We ran r²SCAN+rVV10 on tetragonal calcium gallium tin arsenide (CaGa2SnAs4) (No. 121) and found that its total magnetic moment per atom is 0.00 μB per atom.

When monoclinic indium gallium nitride (InGa7N8) (No. 8) is calculated with DFT-r2SCAN, the lattice contribution to the thermal conductivity along a at 300 K (Boltzmann transport, r2SCAN functional) is 90.25 W/(m·K), the phonon thermal conductivity along b at 300 K from r²SCAN Boltzmann transport calculations is 98.24 W/(m·K), the c-axis lattice thermal conductivity at 300 K from the Boltzmann transport equation with r2SCAN is 93.04 W/(m·K), the MFP below which phonons contribute 50% of κ_lat at 300 K (r²SCAN, BTE) is 490.4 nm, the mean κ_lat at 300 K with no phonon–isotope scattering (r2SCAN phonon BTE) is 107.67 W/(m·K) and the relative weight of four-phonon processes in the scattering of heat-conducting phonons at 300 K (r2SCAN Boltzmann transport) is 4.0 %.

We ran r²SCAN+rVV10 on monoclinic InSbS3 (No. 11) and found that its total magnetic moment per atom is 0.00 μB per atom.

When orthorhombic titanium tantalum boride (TiTa4B6) (No. 65) is calculated with DFT-r2SCAN, the B0 is 292 GPa.

When the (201) surface of Pd2Cu5Ga (Pbam) is calculated with DFT-r2SCAN, the WF is 4.78 eV.

We ran DFT-r2SCAN on tetragonal scandium molybdenum silicide (ScMoSi) (No. 129) and found that its crystal density is 5.43 g/cm³, its energy above the convex hull of competing phases is 74 meV/atom, its E_coh is 5.36 eV atom⁻¹ and its N(EF) is 0.68 per eV per atom.

When Hf3CAs (Cmcm) is calculated with DFT-r2SCAN, the Drude plasma frequency calculated with r2SCAN is 3.37 eV, the r2SCAN resistivity of a square wire of width 8 nm at 300 K is 31.4 micro-ohm cm, the Ziman resistivity ρe-ph at T = 77 K (r²SCAN) is 4.77 micro-ohm cm, the Drude mean free time of electrons at 300 K from the r2SCAN functional is 13.3 fs, the temperature coefficient of the phonon-limited resistivity at 300 K is 0.387 % per K and the resistivity ratio of the least conductive to the most conductive direction at the r2SCAN level is 2.35.

We ran r²SCAN+DMFT at 600 K with a fixed double counting on FeAlSi (I4mm) and found that its visible light transmittance of a 10 nm metal film (DMFT) is 21 %, its paramagnetic gap from the DMFT optics calculation is 0.0 eV, its optical spectral weight ratio SW_DMFT/SW_band (0.5 eV cutoff) is 73 %, its optical absorption coefficient α at λ = 5000 nm (DMFT) is 17.9 per μm, its DMFT reflectance at 5000 nm is 78 % and its solar absorptance αs of a planar surface (DMFT) is 53.5 %.

When the (10-17) surface of calcite LuBO3 (No. 167) is calculated with DFT-r2SCAN, the surface formation energy is 1.19 J/m2.

We ran DFT-r2SCAN on orthorhombic KY(TeO3)2 (No. 62) and found that its total magnetic moment per atom is 0.00 μB per atom.

When the (111) surface of tetragonal Ca3YZn4 intermetallic (No. 123) is calculated with DFT-r2SCAN, the WF is 3.09 eV.

We ran G₀W₀@r²SCAN (with r²SCAN's spin-orbit coupling added) on spinel ZnIn2O4 and found that its calculated G₀W₀+SOC gap difference Eg(direct) − Eg(fundamental) is 0.04 eV.

When Cu2InS3 (Cc) is calculated with DFT-r2SCAN, the crystal density is 4.72 g/cm³, the energy above the convex hull of competing phases is -4 meV/atom, the E_coh is 3.71 eV atom⁻¹ and the N(EF) is 0.49 per eV per atom.

When La3InO6 (Cmc21) is calculated with perturbation theory (r²SCAN), the electronic contribution to the dielectric constant as entered in AMSET is 4.2.

We ran r²SCAN with the gap of HSE06, with independent particles on emplectite (BiCuS2) and found that its extinction coefficient k of the film at 365 nm is 1.88 and its 365 nm refractive index (RI) of the film is 3.12.

When tetragonal K2CdIn7 intermetallic (No. 115) is calculated with DFT-r2SCAN, the crystal density is 5.59 g/cm³, the energy above the convex hull of competing phases is 11 meV/atom, the E_coh is 2.18 eV atom⁻¹ and the N(EF) is 0.36 per eV per atom.

We ran DFT-r2SCAN on the (130) surface of Ca2CdP2 (Cmc21) and found that its surface formation energy is 0.77 J/m2.

We ran QSGW on rhombohedral SbSiTe3 (No. 148) and found that its calculated band gap is 0.84 eV. Measurements on it find a band gap of 0.6 eV (powder, optical absorption edge).

We ran DFT-r2SCAN on tetragonal hafnium silicide (Hf2Si) (No. 140) and found that its total magnetic moment per atom is 0.00 μB per atom.

We ran linear response in r²SCAN on L21 Cu2ZrIn and found that its λ is 0.32.

When tetragonal vanadium molybdenum silicide (VMo4Si3) (No. 140) is calculated with DFT-r2SCAN, the crystal density is 7.76 g/cm³, the energy above the convex hull of competing phases is -25 meV/atom, the E_coh is 5.63 eV atom⁻¹ and the N(EF) is 0.54 per eV per atom.

When the (201) surface of tetragonal zirconium nitride (Zr8N5) (No. 115) is calculated with DFT-r2SCAN, the surface formation energy is 2.01 J/m2.

We ran r²SCANh on orthorhombic strontium zirconium oxide (SrZr2O5) (No. 62) and found that its static dielectric constant ε0 is 16.9.

When BaSi (Cmcm) (spin-orbit: if heavy) is calculated with DFT-r2SCAN, the phonon contribution to the resistivity at T = 300 K along the best-conducting axis is 34.29 micro-ohm cm, the ratio of the largest to the smallest principal resistivity is 4.91, the Ziman resistivity ρe-ph at T = 77 K (r²SCAN plus SOC correction, if any) is 11.21 micro-ohm cm, the temperature coefficient of the phonon-limited resistivity at 300 K (r2SCAN, with any spin-orbit correction) is 0.363 % per K, the Drude momentum relaxation time of electrons at 300 K in r2SCAN, with any spin-orbit coupling correction included is 24.0 fs and the plasma frequency ωp (r²SCAN, with any spin-orbit correction) is 1.71 eV.